DFT results

Formula & Space group & System & Functional & Volume [A^3/atom] & measured \\
\hline
MgPb$_2$S$_3$ & Immm, no. 71 & - & r²SCAN & 24 & - \\
HfSSnTe3 & P-1, No. 2 & - & r2SCAN+D3(BJ) & 31 & - \\
HfZr$_3$Ga$_2$ & Fmm2, no. 42 & - & MACE-MPA-0 (machine-learned potential) & 20 & - \\
Mo$_2$PtRh & Cmmm, no. 65 & - & HSE & 15 & - \\
MnTe (manganese(II) telluride) & Cmc2$_1$, no. 36 & - & optB88-vdW+U & 33 & MnTe (P63/mmc): volume = 25.70 Å³/atom (300 K, diffraction) \\
NiSn & P6$_3$/mmc, no. 194 & - & SevenNet-l3i5 (machine-learned potential) & 17 & volume = 18.18 Å³/atom (diffraction) \\
SrLi$_2$GeS$_2$Se$_2$ & C2, no. 5 & (001) in-plane biaxial strain of -1% & MS0 & 23 & - \\
SnPbTe2 & P4/mmm & - & optB88-vdW & 35 & - \\
YHf$_2$Rh$_3$ & P4/mmm, no. 123 & - & r²SCAN & 18 & - \\
A15 V3Pt & Pm-3n & +1.5% uniaxial strain along [110] & r2SCAN+SOC & 14 & unstrained V3Pt (Pm-3n): volume = 13.89 Å³/atom (diffraction) \\
MgZnO2 & I41/amd & - & HSEsol & 9 & - \\
Pd2In & R3m & - & PET-OMAD-S (machine-learned potential) & 17 & - \\
4H-silicon carbide & - & - & GGA-PBEsol & 10 & SiC (R3m): volume = 10.35 Å³/atom (diffraction) \\
YScAu$_2$Ge$_2$ & P3m1, no. 156 & - & r²SCAN & 20 & - \\
ReTiB2 & Amm2 & - & GGA-PBEsol & 10 & - \\
SrLi$_2$S$_2$ & P-3m1, no. 164 & - & vdW-DF3-opt2 & 20 & - \\
PbSi$_3$CGe$_3$ & R3m, no. 160 & - & r2SCAN+SOC & 21 & - \\
Nb$_5$Ir & P2/m, no. 10 & - & HSE12s & 17 & - \\
2H delafossite YCuO$_2$ & - & 5 GPa & PET-OMat-S (machine-learned potential) & 15 & - \\
Sc3GeTe2 & Immm & - & r²SCAN & 24 & - \\
YNaSTe & Cmmm & - & r2SCAN+D3(BJ) & 26 & - \\
AuGaSTe & I212121 & - & MS-PBEl & 26 & - \\
Ti$_4$Ta$_4$Se$_3$S & I4mm, no. 107 & - & r2SCAN+D3(BJ)-ATM & 18 & - \\
Ni$_2$B (dinickel boride) & I4/mcm, no. 140 & 8 GPa & r2SCAN-L & 8 & Ni2B (I4/mcm) at ambient pressure: volume = 8.82 Å³/atom (diffraction) \\